Simulation summary

[DFT (r2SCAN)] BaZnF4 (space group Pnma, orthorhombic): volume = 14.8 Å3/atom; vs experiment: BaZnF4 (Cmc21): volume = 14.79 Å³/atom (10 K, diffraction)
[DFT (r2SCAN)] WCo3 (space group I4/mmm, tetragonal): volume = 11.5 Å3/atom; vs experiment: WCo3 (P63/mmc): volume = 11.69 Å³/atom (diffraction)
[DFT (r2SCAN)] VWRu2 (space group P4/mmm, tetragonal): volume = 14.1 Å3/atom
[DFT (r2SCAN)] EuLuSe2 (space group R-3m, rhombohedral): volume = 24.8 Å3/atom
[DFT (r2SCAN)] K3SnF7 (space group Cm): volume = 17.0 Å3/atom
[DFT (r2SCAN)] Cu2AuAsS4 (space group I-42m, tetragonal): volume = 19.3 Å3/atom
[r2SCAN+rVV10] Fr2Cd2Te3 (space group C2/m, monoclinic): volume = 41.9 Å3/atom
[DFT (r2SCAN)] Pd2AuZn6 (space group P-62m): volume = 14.7 Å3/atom
[DFT (r2SCAN)] Ca2MgAu4Si3 (space group P-4m2): volume = 19.5 Å3/atom
[DFT (r2SCAN)] L21 Pd2ZrSn: volume = 17.9 Å3/atom
[DFT (r2SCAN)] MgGa5 (space group C2/m): volume = 18.2 Å3/atom
[DFT (r2SCAN)] AuInAs2 (space group P2/m, monoclinic): volume = 22.4 Å3/atom
[DFT (r2SCAN)] Pt6Cu5Ge (space group Cmmm, orthorhombic): volume = 13.6 Å3/atom
[DFT (r2SCAN)] Sc2CoIn (space group P4/mmm, tetragonal): volume = 19.1 Å3/atom
[DFT (r2SCAN)] SrMg2PtSn (space group I4mm, tetragonal): volume = 24.8 Å3/atom
[DFT (r2SCAN)] Hf2IrAu3 (space group P4mm, tetragonal): volume = 17.9 Å3/atom
[DFT (r2SCAN)] Sr2AuZn3Ge4 (space group P-4m2): volume = 20.5 Å3/atom
[r2SCAN+rVV10] C7H16N2O4S (space group P-1, triclinic): volume = 7.9 Å3/atom
[DFT (r2SCAN)] Y8C3NSe4 (space group R-3m, rhombohedral): volume = 19.8 Å3/atom
[DFT (r2SCAN)] Tl2SrF8 (space group C2/m, monoclinic): volume = 13.0 Å3/atom
[DFT (r2SCAN)] ZrTi2Ni4As4 (space group Pm): volume = 15.0 Å3/atom
[r2SCAN+rVV10] MgIn5Se8 (space group F-43m, cubic): volume = 26.4 Å3/atom
[r2SCAN+rVV10] CsRbSnSe3 (space group C2/m): volume = 37.5 Å3/atom
[DFT (r2SCAN)] SrNpN3 (space group C2/m, monoclinic): volume = 14.9 Å3/atom